Simulation summary

At the r2SCAN meta-GGA level, intermetallic CeRhBi (space group No. 62) shows a maximum local moment m_max of 0.85 μ_B, a J_s of 0.00 T, a magnitude of the spin polarisation of the Fermi-level density of states of 0.0 % and a magnetic energy difference ΔE = E_other − E_FM (lowest-energy other order) of -6 meV per magnetic atom.
At the r²SCAN linear response, mean field level, CoICl (space group No. 24) (transition: Néel) shows a mean-field Néel temperature T_N from linear-response theory of 132 K.
According to r²SCAN+U, the cesium manganese oxide CsMnO2 (space group No. 122) has a formation energy from the elements of -1.80 eV/atom.
At the r2SCAN meta-GGA level, the tungsten germanide W2Ge (space group No. 140) shows a V/N of 15.3 Å³ per atom.
At the HSE06 under pressure (with r²SCAN's cells and pressures) level, the strontium indium sulfide SrIn2S4 (space group No. 70) shows a change in the lowest direct HSE06 energy gap per unit volumetric strain of -1.56 eV.
At the r2SCAN meta-GGA level, the barium thorium osmium phosphide BaThOs4P4 (space group No. 123) shows a net magnetic moment μ of 0.00 Bohr magnetons per atom.
At the r2SCAN meta-GGA level, the tantalum technetium nitride Ta2TcN2 (space group No. 139) shows a V/N of 11.4 Å³ per atom.
According to vdW-DF3-opt2, the thallium gold selenide TlAuSe3 (space group No. 15) has a density ρ of 7.88 g/cm3 and a total DOS at the Fermi energy of 0.285 per eV per atom.
According to r²SCAN+U, the manganese chromium oxide MnCr2O6 (space group No. 136) has a computed electronic band gap of 0.00 eV.
At the DFT (PBE) level, Mn6Rh5Pt5Zn4 (space group P4/m) shows a density ρ of 12.20 g/cm3, a formation energy ΔE_cp relative to the most competing phases of 32 meV atom⁻¹, a cohesive energy (E_coh) of 4.59 eV/atom and a total DOS at the Fermi energy of 0.75 per eV per atom.
At the spin-polarised G0W0@HSE06 level, the cadmium iron fluoride CdFeF4 (space group No. 65) (start: HSE06) shows a HSE06+G0W0 offset of the lowest empty d level above the conduction band minimum of 3.07 eV.
At the r2SCAN meta-GGA level, intermetallic Na3Hg2 (space group No. 136) shows a formation energy from the elements of -0.23 eV/atom. Experiment gives it a formation enthalpy of -96 kJ/mol (298 K).
At the r²SCAN+rVV10 level, Na2S·5H2O (space group Cmcm) shows a V/N of 9.4 Å³ per atom. In experiments on it, the volume is 9.79 Å³/atom (diffraction).
At the DFT (PBE) level, intermetallic Ca2AuBi (space group No. 123) shows a net magnetic moment μ of 0.00 Bohr magnetons per atom.
At the r2SCAN meta-GGA level, the silver nickel fluoride AgNi2F6 (space group No. 14) shows a maximum local moment m_max of 1.68 μ_B, a J_s of 0.00 T and a magnetic energy difference ΔE = E_other − E_FM (lowest-energy other order) of -28 meV per magnetic atom.
According to r2SCAN meta-GGA, NaBF4 (space group No. 31) has a net magnetic moment μ of 0.00 Bohr magnetons per atom.
At the DFT (PBE) level, the cesium gadolinium cadmium telluride CsGdCdTe3 (space group No. 63) shows a V/N of 39.7 Å³ per atom. Experiment gives it a volume of 37.29 Å³/atom (293 K, diffraction).
At the DFT (PBE) level, Mg2TeS (space group No. 92) shows a formation energy from the elements of -1.11 eV/atom.
At the r2SCAN meta-GGA level, CrB-type YCo shows a V/N of 20.9 Å³ per atom.
According to DFT (PBEsol), the cesium thorium fluoride Cs2ThF6 (space group No. 12) has a net magnetic moment μ of 0.00 Bohr magnetons per atom.
At the spin-polarised G0W0@HSE06 level, the lithium vanadium oxide LiV3O6 (space group No. 1) shows a HSE06+G0W0 offset of the lowest empty d level above the conduction band minimum of 0.00 eV.
According to HSE06 hybrid DFT, LaInSiO5 (space group No. 15) has a computed direct band gap of 5.65 eV, a density ρ of 5.68 g/cm3 and a formation energy ΔE_cp relative to the most competing phases of 45 meV atom⁻¹.
According to r²SCAN+rVV10, the lanthanum iodide LaI2 (space group No. 194) has a formation energy from the elements of -1.65 eV/atom.
According to r2SCAN meta-GGA, the titanium iron phosphide TiFeP (space group No. 189) has a V/N of 12.5 Å³ per atom.